Computed values

Formula & Symmetry & Case & Theory & Result & lab value \\
\hline
Ti3C2Sb & P6_3/mmc, no. 194 & - & DFT (r2SCAN) & calculated band gap 0.00 eV & - \\
CdRh2Zr & Fm-3m, no. 225 & - & DFT (r2SCAN) & density 10.21 g/cm³; energy above competing phases -57 meV/atom; cohesive energy 5.11 eV/atom; states at Fermi level 0.25 per eV per atom & - \\
Sc6Te3Se2 & C2/m, no. 12 & - & DFT (r2SCAN) & volume 24.0 Å³/atom & - \\
SrHg2O2Cl2 & P21/c & - & DFT (r2SCAN) & density 6.80 g/cm³; energy above competing phases -39 meV/atom; cohesive energy 3.06 eV/atom & - \\
Zr3NiB3 & Cmcm & (021) surface, no spin & DFT (r2SCAN) & surface energy 2.27 J/m2 & - \\
Zr5HfN5 & C2/m, no. 12 & C_{i} defect & DFT (r2SCAN) & binding energy of one added C atom 2.17 eV; volume that one added C atom takes up 1.8 Å³; change of the cell's net moment with one C atom added 0.00 μB & - \\
BiCsGeS4 & P2_1/c, no. 14 & - & r²SCAN+rVV10 & volume 28.3 Å³/atom & volume = 28.72 Å³/atom (153 K, diffraction) \\
Sc4Se3S & Cmmm, no. 65 & - & DFT (r2SCAN) & density 4.72 g/cm³; energy above competing phases 36 meV/atom; cohesive energy 5.21 eV/atom; states at Fermi level 0.50 per eV per atom & - \\